1. NiCu3 (space group Pmmm), -1.2% biaxial strain in the (001) plane: MACE-MPA-0 (machine-learned potential) volume 11.5 Å³/atom
2. HfO2 (space group P42/nmc): DFT (r2SCAN) elastic constant C33 334.6 GPa, elastic constant C44 23.17 GPa, Poisson's ratio (Hill average) 0.346; vs experiment: HfO2 (phase not stated): Poisson's ratio = 0.25 (bulk value)
3. CuInI4 (space group P-3m1): LDA (VWN) density of states within about 0.4 eV of the Fermi level 0.774 states/eV per atom
4. Mg4As2S (space group P-6m2): DFT (PBEsol) formation energy -0.64 eV/atom
5. Si2SnGeO8 (space group Cmm2): hybrid DFT (HSE06) calculated band gap 4.36 eV
6. Pd2GeSi (space group P21/m), +2.4% biaxial strain in the (001) plane: DFT (PBEsol) longest distance from Pd to its first shell of neighbours 3.042 Å, strain normal to the (001) plane -2.450 %
7. rock-salt LaN (space group Fm-3m): DFT-LDA bulk modulus 137 GPa; vs experiment: bulk modulus = 135 GPa (rocksalt (B1), powder, 300 K, high-pressure XRD)
8. NaAgPdH4 (space group I-4m2): DFT (PBE) lattice constant a 5.157 Å, lattice constant c 6.163 Å, density 4.891 g/cm³, mean distance to the nearest neighbour 1.870 Å
9. MoWO5 (space group Amm2): PET-OMAD-S (machine-learned potential) (remark: without LO-TO splitting) highest zone-center phonon frequency 775 cm-1
10. Sc2AlN3 (space group I4/mmm), +1% uniaxial strain along [110]: DFT (r2SCAN) (remark: without LO-TO splitting) highest zone-center phonon frequency 741 cm-1
11. matlockite-type BaFI (space group P4/nmm), -2.25% uniaxial strain along [110], other dimensions held: DFT (r2SCAN) lowest optical phonon at the zone centre (negative if imaginary) 65.60 cm⁻¹, mean electronic relative permittivity 3.519, long-wavelength refractive index (mean over directions) 1.876
12. TaCoAl (space group Cmmm), at 1.5 GPa: DFT (PBEsol) longest distance from Al to its first shell of neighbours 2.746 Å, change in volume -0.781 %
13. chalcopyrite LiInTe2 (space group I-42d), +4.5% biaxial strain in the (001) plane, other dimensions held: revPBE+D3(BJ) calculated smallest direct gap 1.303 eV; vs experiment: unstrained LiInTe2 (chalcopyrite, I-42d): band gap = 1.46 eV
14. ScFe6Ga6 (space group Immm): PET-OMat-S (machine-learned potential) volume 13.9 Å³/atom; vs experiment: volume = 13.99 Å³/atom (diffraction)
15. Sr2AgAuP2 (space group P-6m2): DFT (PBEsol) (remark: doubtful) density of states within about 0.2 eV of the Fermi level 0.040 states/eV per atom
16. layered perovskite LiLaNb2O7 (space group I-4m2): SevenNet-l3i5 (machine-learned potential) volume 14.1 Å³/atom
17. AlOCl (space group Pmmn), +1% uniaxial strain along [100]: HSE06@PBE calculated band gap 7.19 eV
18. Ga2InN3 (space group P-3m1): DFT (PBE) (remark: without LO-TO splitting) highest zone-center phonon frequency 574 cm-1
19. hexagonal Ge2Sb2Te5 (space group P-3m1), +2% uniaxial strain along [11-20]: optB88-vdW calculated band gap 0.37 eV; vs experiment: unstrained Ge2Sb2Te5 (hexagonal, P-3m1): optical gap = 0.5 eV
20. MoB2 (space group P63/mmc): DFT (PBEsol) (remark: doubtful: it includes the strain energy of another functional's geometry) formation energy -0.37 eV/atom; vs experiment: MoB2 (hexagonal, P6/mmm): formation enthalpy = -96.3 kJ/mol (298 K)
21. Cu2NBr (space group P-4m2): optB88-vdW density of states within about 0.2 eV of the Fermi level 0.584 states/eV per atom, mean Fermi velocity 4.383 10⁵ m/s
22. Sn3Se2S4 (space group P-1): PET-OMAD-S+D3(BJ) (machine-learned potential) formation energy -0.52 eV/atom
23. CTi3O8 (space group R3m): SevenNet-l3i5+D3(BJ) (machine-learned potential) formation energy -2.35 eV/atom
24. NaH (space group Fm-3m): PBE+SOC volume 14.2 Å³/atom; vs experiment: volume = 14.53 Å³/atom (diffraction)